Calculated properties

When As (arsenic) (Pm-3m, #221) (spin-unpolarized) is calculated with r²SCAN, the mean atomic volume is 20 Å³ per atom. In experiments on As (R-3m), the volume is 21.30 Å³/atom (4 K, diffraction).
We ran AFQMC on cohesion (with the RPA's size correction) on Na2CaO2 (P-3m1) and found that its AFQMC cohesive energy is 3.939 eV/atom and its correlation fraction of the cohesive energy (E_coh^corr/E_coh) is 39 %.
We ran HSE06 on Al7N8Sc (Cm, #8) and found that its computed Eg is 5.3 eV.
We ran HSE06 on CuGaSTe (Cc, #9) and found that its computed Eg^dir is 1.69 eV.